DFT results

Formula & Symmetry & Case & experiment & Method & Remark & Calculated smallest direct gap [eV] \\
\hline
Al$_2$As$_3$Ga & P3m1 & on the lattice of GaAl2P3 & - & PBEsol0 & - & 3.083 \\
MgO$_2$Zn & R$\bar{3}$m & -0.8% biaxial strain in the (0001) plane & MgO2Zn (alloy, P63mc): band gap = 4.5 eV (film) & rSCAN & - & 3.494 \\
wurtzite CuI & P63mc & +1% uniaxial strain along [0001] & unstrained CuI (F-43m): band gap = 2.95 eV (298 K) & AM05 & - & 1.223 \\
HfO$_8$Sn$_2$Zr & C2/m & on the lattice of HfZrTi2O8 & - & WC & - & 2.390 \\
MoS$_2$Te$_2$W & - & nanosheet & - & HSE06@PBE & - & 1.695 \\
antiferrodistortive O$_3$SrTi & - & +1% uniaxial strain along [001] & unstrained O3SrTi (perovskite, I4/mcm): band gap = 3.26 eV (single crystal, 3 K, optical absorption) & r²SCAN & - & 2.323 \\
wurtzite GaN & P63mc & - & band gap = 3.4 eV (wurtzite, optical) & rSCAN & - & 2.323 \\
zinc-blende CdS & F-43m & +2% uniaxial strain along [111] & unstrained CdS (zincblende, F-43m): band gap = 2.4 eV (300 K, direct) & HSE06 & - & 1.689 \\
h-O$_3$W & P6/mmm & - & O3W (P21/c): smallest direct gap = 3.5 eV (direct optical gap, photoelectrochemical) & PBE & - & 1.363 \\
C$_2$GeSi & P$\bar{4}$m2 & - & - & GW (G₀W₀@LDA) & - & 2.669 \\
AlGaInP$_3$ & Cm & -1.5% uniaxial strain along [010] & - & HSE06@PBE & - & 2.227 \\
B$_4$GaP$_5$ & Cm & +2.4% biaxial strain in the (001) plane & - & HSE06@PBE & - & 1.399 \\
InGaAlAs3 & P3m1 & +5.4% shear strain between [0001] and [11-20] & - & PBE & doubtful: the gap is so narrow that the bands may be crossed or inverted & 0.143 \\
Al$_4$CdO$_8$Zn & F$\bar{4}$3m & at 20 GPa & - & PBEsol0 & - & 6.263 \\
Mg$_4$Se$_3$Te & P3m1 & -0.8% uniaxial strain along [1-100] & - & HSE06@PBE & - & 2.416 \\
h-BN & - & -2.4% uniaxial strain along [11-20] & BN (hexagonal (layered), P63/mmc): smallest direct gap = 6.42 eV (film, 300 K, photocurrent excitation spectroscopy) & B3LYP & - & 5.279 \\